In4MgSr5 (space group P4/mmm) / PBEsol / bulk modulus B: 29 GPa
Nb3Ti (space group P4/mmm), Sc-on-Nb substitution (Sc_Nb) (next to 4 Nb and 4 Ti), 4.17% Sc doping / PBEsol / electronic DOS in a window of about ±0.4 eV centered on the Fermi energy: 1.497 states/eV per atom
OSU (space group P4/nmm) / SevenNet-l3i5 (machine-learned potential) / average volume per atom: 16 Å^3/atom [observed: volume 16.48 Å³/atom (diffraction)]
Fe4RuTi5 (space group P4/mmm) / r2SCAN / calculated band gap: 0.0 eV
ordered Ba2.5Ca0.5Mg2 (space group P4/mmm) / MACE-MPA-0 (machine-learned potential) / enthalpy of formation: 0.0 eV atom⁻¹
Hf3CoGe2 (space group Pnma), (100) surface, 5.3 Å film / optB88-vdW (remark: doubtful: it includes the strain energy of another functional's geometry) / surface energy γ: 2.0 J m-2
(100)-oriented Ag2CaSn surface (space group Pmmn), slab thickness = 12.2 Å / LDA / electronic DOS in a window of about ±0.2 eV centered on the Fermi energy: 0.386 states/eV per atom
(110)-oriented HgIn6Te4 surface (space group P-1), slab thickness = 12.1 Å / HSE06 (remark: doubtful: this k-mesh is coarse for a metal) / work function φ: 4.4 eV
MgLaCuP2 (space group P3m1) / PBEsol+D3 / calculated largest Eg near the Fermi energy: 0.458 eV / calculated gap between the highest occupied and lowest unoccupied levels: 0.458 eV
MgPd12Sc3 (space group P4/mmm) / r2SCAN+D3(BJ) / electronic DOS in a window of about ±0.4 eV centered on the Fermi energy: 0.705 states/eV per atom
LiO2RbZn (space group C2/m), Au-on-Zn substitution (Au_Zn), 1 in every 6 substituted / LDA / total spin magnetic moment of the cell: 1 μ_B / largest local magnetic moment (spin contribution): 0.271 μ_B
AgAuGaY (space group Imm2) / HSE06 / electronic DOS in a window of about ±0.4 eV centered on the Fermi energy: 0.295 states/eV per atom
(110)-oriented Mn5Ta4W surface (space group P4/mmm), slab thickness = 8.5 Å / r2SCAN / work function φ: 4.7 eV
Ge7Si4C (space group Cm) / LDA / electronic DOS in a window of about ±0.4 eV centered on the Fermi energy: 0.077 states/eV per atom
Al3As2Ga3P4 (space group P3m1), neutral Al-site vacancy (V_Al) (site 3 of 3), supercell of 48 atoms / LDA (remark: doubtful) / calculated largest Eg near the Fermi energy: 0.674 eV
Co2CuO4 spinel / HSE06 / electronic DOS in a window of about ±0.4 eV centered on the Fermi energy: 0.000 states/eV per atom / largest local magnetic moment (spin contribution): 0.787 μ_B
TaGa2Al (space group I4/mmm), (100) surface, 11.4 Å film / optB88-vdW (remark: doubtful: it includes the strain energy of another functional's geometry) / surface energy γ: 1.6 J m-2
CuRh9Ti2 (space group P4/mmm), neutral Rh-site vacancy (V_Rh) (site 1 of 4), 48-atom simulation cell, with respect to the elemental phases / HSE06 (remark: doubtful: it includes the strain energy of another functional's geometry) / formation energy: 2.3 eV
Sc4BiSe2 (space group P21/m), neutral Bi vacancy, 28-atom cell, from the pure elements / r2SCAN / formation energy: 3.1 eV
Ca2RuRh3Si4 (space group P-4m2), neutral Rh interstitial, 30-atom cell / PBEsol / electronic DOS in a window of about ±0.4 eV centered on the Fermi energy: 0.390 states/eV per atom
(110)-oriented AsBiSe surface (space group Pnma), slab thickness = 5.2 Å / PBEsol / ionisation energy: 4.2 eV
CGaV2 MAX phase, Ge-on-Ga substitution (Ge_Ga), 1 in every 8 substituted / r2SCAN / cell parameter a: 2.925 Å / lattice parameter c: 12.69 Å / average of the 12 shortest interatomic distances from the doping site: 2.792 Å / relative change in volume per atom: -0.089 %
rock-salt NTi (space group Fm-3m) / HSE03 / electronic DOS in a window of about ±0.4 eV centered on the Fermi energy: 0.348 states/eV per atom
PdSe6I2 (space group P-1), sheet, 4 layers / r2SCAN+D3(BJ) (remark: doubtful) / directional harmonic mean hole mass ⟨1/mh*⟩⁻¹: 1.129 mₑ
chalcopyrite MgP2Si, Rh-on-Si substitution (Rh_Si), 1 in every 10 substituted / r2SCAN / calculated largest Eg near the Fermi energy: 0.472 eV / calculated gap between the highest occupied and lowest unoccupied levels: 0.000 eV [observed: undoped MgP2Si (chalcopyrite, I-42d): band gap 2.03 eV]
B2 VRu (space group Pm-3m), Mo substituting for V, 1 in 16 / PBEsol / ΔE_sub: 0.9 eV
AgLa2Pt3Si4 (space group P-4m2), neutral antisite Si on the Pt sublattice (Si_Pt) (5-fold site), 40-atom simulation cell, with respect to the elemental phases / HSE06 (remark: doubtful: it includes the strain energy of another functional's geometry) / formation energy: 2.1 eV
AlCSm3 (space group Pm-3m), neutral Al-site vacancy (V_Al), supercell of 40 atoms / HSE06 / electronic DOS in a window of about ±0.4 eV centered on the Fermi energy: 0.549 states/eV per atom / electron spin polarization in an energy window around EF: 49.32 % / largest local magnetic moment (spin contribution): 5.051 μ_B
(11-20)-oriented CSV2 surface (space group R-3m), slab thickness = 7.6 Å / LDA / work function φ: 4.3 eV
AuAg2Sn (space group I-4m2), (100) surface, 6.5 Å film / r2SCAN+rVV10 / work function φ: 4.4 eV
Cr2Pt6B (space group Fm-3m), (111) surface, 4.6 Å film / r2SCAN / electron spin polarization in an energy window around EF: 60.58 %
Al2Ga3NP4 (space group Cm) / HISS / calculated band gap: 2.1 eV